formula	symmetry	measured	functional	volume [Å3/atom]
Ba3SrTa2O9	P-3m1, #164	Ba3SrTa2O9 (P63/mmc): volume 16.34 Å³/atom (diffraction)	r²SCAN	15.6
HfCoNiSi2	I-4m2	-	PET-OMat-S (machine-learned potential)	13.4
La2Ni4SiGe3	Amm2, #38	-	GGA-PBEsol	16.6
Ti2HfCN2	C2, #5	-	MACE-MPA-0 (machine-learned potential)	10.5
zinc germanium nitride	P21/c, #14	ZnGeN2 (Pna21): volume 11.40 Å³/atom (diffraction)	GGA-PBEsol	12.0
RbLaF4	R-3m, #166	RbLaF4 (Pnma): volume 16.84 Å³/atom (295 K, diffraction)	DFT-LDA	17.7
Fe2CoNi	I-4m2, #119	-	GGA-PBEsol	10.8
pyrite iron diselenide	-	FeSe2 (Pnnm): volume 16.61 Å³/atom (diffraction)	GGA-PBEsol	15.3